DFT results

crystal; space group; system; method; atomic volume [Å³ per atom]; experimental value
WMoS2Se2; P-6m2; -; rev-vdW-DF2; 20; -
indium gallium nitride InGaN2; R3m; -; DFT-PBEsol; 13; -
Co3Ni3Sn4TeS3; Cm; -1.6% uniaxial strain along [010]; PET-OMAD-S (machine-learned potential); 16; -
SnSiO4; Cmmm; biaxial ε_∥ = +0.5%, (010) plane; rigid-ion Morse (force field); 10; -
bismuth tantalum oxide BiTaO4; Cmc21; +0.75% strain applied along the [100] axis; DFT-PBE; 15; unstrained BiTaO4 (Pnna): volume 13.72 Å³/atom (diffraction)
hafnium chromium nitride HfCrN2; P4/mmm; -; PET-OMat-S (machine-learned potential); 11; -
tungsten molybdenum silicide W3MoSi8; P2/m; biaxial ε_∥ = -1.2%, (010) plane; MACE-MPA-0 (machine-learned potential); 13; -
Rb3VF8; P63mc; -; PBE+U; 18; -
TiTaRu2 intermetallic; P4/mmm; -; SCAN; 15; -
anti-K2NiF4-type Ba4As2O; -; -; DFT-PBEsol; 32; -
gallium aluminum oxide Ga3AlO6; Cm; -; GFN1-xTB (tight binding); 11; -
trigonal Te; P3221; +3.6% strain applied along the [0001] axis; r2SCAN+rVV10; 34; unstrained Te (P3221): volume 33.77 Å³/atom (diffraction)
Au2In intermetallic; P63/mmc; -; DFT-PBEsol; 19; -
rubidium manganese vanadium oxide RbMnV2O7; P2/c; -; PBE+U; 13; -
Cd3ZnS4; P-43m; -; DFT-PBEsol; 23; -
copper indium scandium oxide Cu2InScO4; P-3m1; biaxial ε_∥ = -0.75%, (11-20) plane; DFT-PBE; 14; -